Simulation summary

formula; symmetry; case; theory; remark; calculated Eg [eV]; observed
Au8Ag3; -; (100) film, about 13 Å thick ({510} on the underlying cubic axes), with Cu for the outermost Au; r²SCAN; -; 0.0; -
(110)-oriented orthorhombic V₂Cr₂GaSe₈ surface; Imm2, No. 44; d_slab = 15.1 Å; HSE06; -; 1.2; -
(100)-oriented tetragonal Pt₈Al surface; I4/mmm, No. 139; d_slab = 8.3 Å; PBEsol; -; 0.0; -
(101̄1)-oriented rhombohedral Co₂Sb₃ surface; R3̄c, No. 167; d_slab = 7.9 Å; v2-sregTM; -; 0.0; -
monoclinic VMoS₂Te₂; Cm, No. 8; -; vdW-DF-cx; -; 0.0; -
tetragonal La₂Sc₂BiSb; I4mm, No. 107; -; HSE06; -; 0.0; -
(112̄0)-oriented trigonal SrRu₂O₆ surface; P3̄1m, No. 162; d_slab = 7.9 Å; HSE06; -; 0.0; bulk SrRu2O6 (P-31m): band gap 0.4 eV (single crystal, 10 K, Ru L3 RIXS)
(001)-oriented monoclinic SnGe₂ surface; C2/m, No. 12; H-terminated 8.2 Å slab; HSE06; -; 1.0; -
monoclinic Mg₂AgGaSeS₃; Cm, No. 8; -; PBEsol; -; 1.9; -
(101)-oriented tetragonal Mn₂Al surface; I4/mmm, No. 139; d_slab = 10.5 Å; rMS-RPBEl; doubtful; 0.0; -
monoclinic CsAg₃Se₂; C2/m, No. 12; -; HSE06; -; 1.0; -
double perovskite La₂FeCoO₆; R3̄, No. 148; -; AM05; -; 0.2; -
trigonal SrRuIrO₆; P312, No. 149; -; BEEF-vdW; -; 0.0; -
tetragonal BaPb₃Ti₂Nb₂O₁₂; I4mm, No. 107; -; PBEsol+DMFT; -; 0.0; -
(112̄0)-oriented rhombohedral BaLaTe₂ surface; R3̄m, No. 166; d_slab = 11.6 Å; HSE06; -; 0.0; -
(100)-oriented monoclinic BaO₄ surface; C2/c, No. 15; d_slab = 4.9 Å; r2SCAN+rVV10; doubtful: the gap is so narrow that the bands may be crossed or inverted; 0.1; -
tetragonal Ba₄Rh₂AgAuN₂; I4/mmm, No. 139; -; HSE06; -; 0.0; -
monoclinic CoSeBr; C2/m, No. 12; freestanding sheet, 2-layer-thick film; rVV10; -; 0.6; -
Y₂Pt₄InAl; -; film, in (101̄0) orientation,, ca. 8 Å thick, outermost platinum exchanged for nickel; HSE06; -; 0.0; -
(112̄0)-oriented rhombohedral CoAgCu₂ surface; R3m, No. 160; d_slab = 3.9 Å; HSE06; -; 0.0; -
rhombohedral Ru₈SiGe₇; R3, No. 146; -; PBE0; -; 1.3; -
(100)-oriented tetragonal Sc₄Ru₃Co surface; I4/mmm, No. 139; d_slab = 8.9 Å; HSE06; -; 0.0; -
NbRh; P4/mmm; -; WC; -; 0.0; band gap 0 eV (L1_0, a metal, no gap)
trigonal Pt₂PdSe₆; P3̄1m, No. 162; freestanding sheet, 2-layer-thick film; HSE06+D3(BJ); -; 0.6; -